{"compound": "Au2SiSe3", "space_group": "Cc", "method": "PBEsol", "remark": "doubtful", "electron effective mass m* [m0]": 0.44}
{"compound": "Y2InAlS6", "space_group": "R3", "method": "HSE06", "E_form [eV per atom]": -1.54}
{"compound": "Cu1 K4 O2 Rb1 S1", "space_group": "P4/mmm, no. 123", "method": "LDA", "remark": "without LO-TO splitting", "highest optical phonon frequency at Γ [1/cm]": 670}
{"compound": "H2 I1 K1", "space_group": "Pmmn, no. 59", "method": "HISS", "theoretical minimum direct band gap [eV]": 5.641}
{"compound": "ordered In0.5Ga0.5Se", "space_group": "Cm, no. 8", "method": "HSE06+D3(BJ)", "theoretical minimum direct band gap [eV]": 1.856}
{"compound": "ordered PbSn0.5Ge0.5As2", "space_group": "I-4, no. 82", "method": "PET-MAD-S 1.6 (machine-learned potential)", "E_form [eV per atom]": 0.07}
{"compound": "Nb1 Pt2", "space_group": "Fd-3m, no. 227", "method": "MACE-MPA-0 (machine-learned potential)", "wavenumber of the lowest-lying optical phonon at the Brillouin zone centre (negative if imaginary) [1/cm]": -59.34}
{"compound": "Mg1 N1 Ti3", "space_group": "Pm-3m, no. 221", "method": "PBEsol", "ν (Hill average)": 0.253, "isotropic aggregate VP [km/s]": 7.983, "transverse wave speed cT in a polycrystalline solid [km/s]": 4.593, "ΘD (elastic) [K]": 625.6}
{"compound": "Au1 Mn1 N1 Ni2", "space_group": "P4/mmm, no. 123", "method": "r2SCAN", "mean atomic volume [Å3/atom]": 11.6}
{"compound": "Ag1 Au1 In1", "space_group": "R-3m, no. 166", "method": "r2SCAN", "theoretical band-gap energy [eV]": 0.00}
{"compound": "Ag1 Cu1 Sb1", "space_group": "P4/nmm, no. 129", "method": "vdW-DF-cx", "DOS within ~0.4 eV of EF [states/eV per atom]": 0.308}
{"compound": "In7As6Sb", "space_group": "R3m", "method": "r2SCAN", "wavenumber of the lowest-lying optical phonon at the Brillouin zone centre (negative if imaginary) [1/cm]": 23.75, "average lattice thermal conductivity at room temperature [W/m-K]": 13.53, "κL perpendicular to c at room temperature [W/m-K]": 14.37, "lattice contribution to the c-axis thermal conductivity at room temperature [W/m-K]": 11.87, "directionally averaged lattice thermal conductivity at room temperature without isotope scattering [W/m-K]": 13.57}
{"compound": "Al3 Cu2 Ti1", "space_group": "P4/mmm, no. 123", "method": "OFR2", "DOS within ~0.2 eV of EF [states/eV per atom]": 0.373}
{"compound": "In3 Ni3 Rh3 Sc1 Y2", "space_group": "Imm2, no. 44", "system": "+1% isotropic strain within the (010) plane", "method": "PBEsol", "remark": "without LO-TO splitting", "highest optical phonon frequency at Γ [1/cm]": 231}
{"compound": "Mg1 Se2 Sn1", "space_group": "P-3m1, no. 164", "method": "N12-SX", "theoretical minimum direct band gap [eV]": 0.870}
{"compound": "BaLa2HfO6", "space_group": "R3", "method": "r²SCAN+D3(BJ)", "E_form [eV per atom]": -3.57}
{"compound": "ordered InAs0.25P0.25Sb0.5", "space_group": "Cm, no. 8", "method": "SevenNet-l3i5 (machine-learned potential)", "isotropic aggregate VP [km/s]": 3.592, "transverse wave speed cT in a polycrystalline solid [km/s]": 1.869, "ΘD (elastic) [K]": 195.9}
{"compound": "Au2 Cu1 Pd6 Zn3", "space_group": "Cmmm, no. 65", "method": "PET-OMat-S (machine-learned potential)", "mean atomic volume [Å3/atom]": 15.1}
{"compound": "As1 Mg1 P1 Sn1", "space_group": "I2_12_12_1, no. 24", "method": "r2SCAN", "total (electronic + ionic) dielectric constant": 11.4}
{"compound": "YCuP2", "space_group": "I-4m2", "method": "SevenNet-0 (machine-learned potential)", "bulk elastic modulus [GPa]": 102}
{"compound": "β-selenium dioxide", "system": "-1.6% isotropic strain within the (001) plane", "method": "rVV10", "energy relative to the unstrained structure [meV atom⁻¹]": 1.741, "average of the two in-plane principal stresses (tension taken as positive) [GPa]": -1.198}
{"compound": "Cs2 Mg2 Sn1 Te4", "space_group": "C2/m, no. 12", "method": "PBEsol+U", "mean atomic volume [Å3/atom]": 36.9}
{"compound": "Ga1 Ge1 Pt1", "space_group": "F-43m, no. 216", "method": "PBEsol", "electron-phonon resistivity at 300 K [uOhm cm]": 13.9}
{"compound": "Mo3Rh2Co", "space_group": "P-6m2", "system": "at 4 GPa", "method": "PBEsol", "theoretical band-gap energy [eV]": 0.00}
{"compound": "beta-PbO2", "space_group": "P42/mnm", "system": "+0.75% uniaxial strain along [100]", "method": "MACE-MPA-0 (machine-learned potential)", "mean atomic volume [Å3/atom]": 14.9, "experiment": "unstrained PbO2 (P42/mnm): volume 13.87 Å³/atom (diffraction)"}
{"compound": "Ca1 Se1 Te3 Zn3", "space_group": "R3m, no. 160", "system": "+1.6% isotropic strain within the (0001) plane", "method": "r2SCAN", "mean atomic volume [Å3/atom]": 30.9}
{"compound": "Rh4NiPtAl6", "space_group": "I4/mmm", "method": "TPSS", "DOS within ~0.4 eV of EF [states/eV per atom]": 0.426}
{"compound": "Ag1 Pd1 Zr1", "space_group": "I4mm, no. 107", "method": "r²SCAN+SOC", "DOS within ~0.4 eV of EF [states/eV per atom]": 0.430}
{"compound": "RbIBr2", "space_group": "P63/mmc", "method": "rev-vdW-DF2", "remark": "without LO-TO splitting", "highest optical phonon frequency at Γ [1/cm]": 199}
{"compound": "Pd2 Zn3", "space_group": "P-3m1, no. 164", "method": "PET-OMat-S (machine-learned potential)", "wavenumber of the lowest-lying optical phonon at the Brillouin zone centre (negative if imaginary) [1/cm]": 98.24}
{"compound": "AgPdCuSn", "space_group": "I-4m2", "method": "vdW-DF2", "E_form [eV per atom]": -0.02}
{"compound": "CsPbBr3 (cesium lead bromide)", "space_group": "I4/mcm, no. 140", "method": "HSE06", "unit-cell parameter a [angstrom]": 8.272, "unit-cell parameter c [angstrom]": 12.07, "mass per unit volume [g/cm^3]": 4.662, "⟨dNN⟩ [angstrom]": 3.158, "experiment": "CsPbBr3 (orthorhombic, Pnma): density 4.86 g/cm³"}